Computed values

LaAu6Si2 (space group P4/mmm), +1.6% biaxial (001) strain at constant perpendicular cell length
functional: r2SCAN+rVV10
calculated band gap: 0.00 eV

Pb5SnSe6 (space group P-3m1), +3% biaxial strain in the (11-20) plane, other dimensions held
functional: LDA
remark: doubtful: the gap is so narrow that the bands may be crossed or inverted
calculated band gap: 0.12 eV

diiron silicide (Fe2Si) (space group P-3m1), -1.6% [0001] uniaxial strain
functional: HSE06
calculated band gap: 0.00 eV

IrCo2PdGa4 (space group C2/m), ordered R-3m structure
functional: GGA-PBEsol
calculated band gap: 0.00 eV

Y4IrNi3 (space group I4/mmm)
functional: r2SCAN+rVV10
calculated band gap: 0.00 eV

CuO2F (space group C222_1), -3% biaxial (001) strain at constant perpendicular cell length
functional: PBEsol+DMFT
calculated band gap: 0.00 eV

Hg7S2Te5 (space group R3m), at 0.5 GPa
functional: HSE06
calculated band gap: 0.00 eV

Cd2Sn2AsSb3 (space group C2), -0.75% biaxial strain parallel to (100)
functional: GGA-PBEsol
calculated band gap: 0.00 eV

LuCoF5 (space group C2/c)
functional: r²SCAN
calculated band gap: 1.72 eV

LaCu3O4 (space group Pm-3n), at 8 GPa
functional: mBEEF
calculated band gap: 0.00 eV

PtNi7 (space group P-6m2), +1% [11-20] uniaxial strain
functional: HSE06
remark: doubtful: the cell isn't fully relaxed
calculated band gap: 0.00 eV

Cr4AgZnTe8 (space group F-43m)
functional: HSE06
calculated band gap: 0.00 eV

NbVInC (space group P-3m1)
functional: r2SCAN+SOC
calculated band gap: 0.00 eV

CsCuF6 (space group R-3), +0.5% biaxial strain parallel to (10-10)
functional: r2SCAN+SOC
calculated band gap: 1.29 eV

Ba2ScAl3O8 (space group P3)
functional: HISS
calculated band gap: 6.08 eV

C6H8Al2O4 (space group P-1), P = 4.5 GPa
functional: HSE06+D3(BJ)
calculated band gap: 3.44 eV

2H-silver aluminium oxide, +2.4% biaxial strain parallel to (11-20)
functional: DD-r2SCANH
calculated band gap: 2.95 eV
experimental value: unstrained AgAlO2 (β, cristobalite type): band gap = 2.95 eV

trigonal silver fulminate (AgNCO)
functional: HSE06+D3(BJ)
calculated band gap: 4.33 eV

TiSe2 (space group R-3m), at 4 GPa
functional: HSE06+D3(BJ)
calculated band gap: 0.00 eV
experimental value: TiSe2 (1T, normal (undistorted) phase, P-3m1) at ambient pressure: band gap = 0.08 eV (single crystal, ARPES)

C2I4O2Pt2 (space group C2/c), P = 1 GPa
functional: GW (G0W0 from r2SCAN)
calculated band gap: 3.06 eV

C10H6Br2AuI4N2 (space group P-1)
functional: optB88-vdW
remark: doubtful: a missing or small moment may come from starting with too little spin, or none
calculated band gap: 0.00 eV

TlNiAlF6 (space group P312)
functional: GW (G0W0 from r2SCAN)
remark: doubtful: the step to a band edge, which was taken from another method's bands, may not hold here
calculated band gap: 7.54 eV

ZnGaAlO4 (space group I-4)
functional: GGA-PBEsol
calculated band gap: 2.62 eV

Mg2HfZrN4 (space group P2/m), +2% biaxial (001) strain at constant perpendicular cell length
functional: MGGAC
calculated band gap: 1.73 eV

MgHgZnSe3 (space group P6_3mc), P = 6 GPa
functional: LDA
calculated band gap: 0.55 eV

Ag2AlH5 (space group P4/mmm)
functional: optB88-vdW
calculated band gap: 0.00 eV

Y2PdMn3Sn4 (space group P-4m2)
functional: AM05
calculated band gap: 0.00 eV

Cu7In (space group Fm-3m)
functional: HSE06
calculated band gap: 0.00 eV

Pb2Zn2Se3Te (space group P3m1)
functional: HSE06
calculated band gap: 0.99 eV

BaSrMg2Si2 (space group P4mm), -3.6% uniaxial deformation along [100], cell otherwise fixed
functional: r²SCAN
calculated band gap: 0.00 eV

HfZrTa2NbC5 (space group Imm2), -3% biaxial strain parallel to (001)
functional: r²SCAN
calculated band gap: 0.00 eV

MgSi2 (space group P4_2/mnm)
functional: r2SCAN+rVV10
calculated band gap: 0.00 eV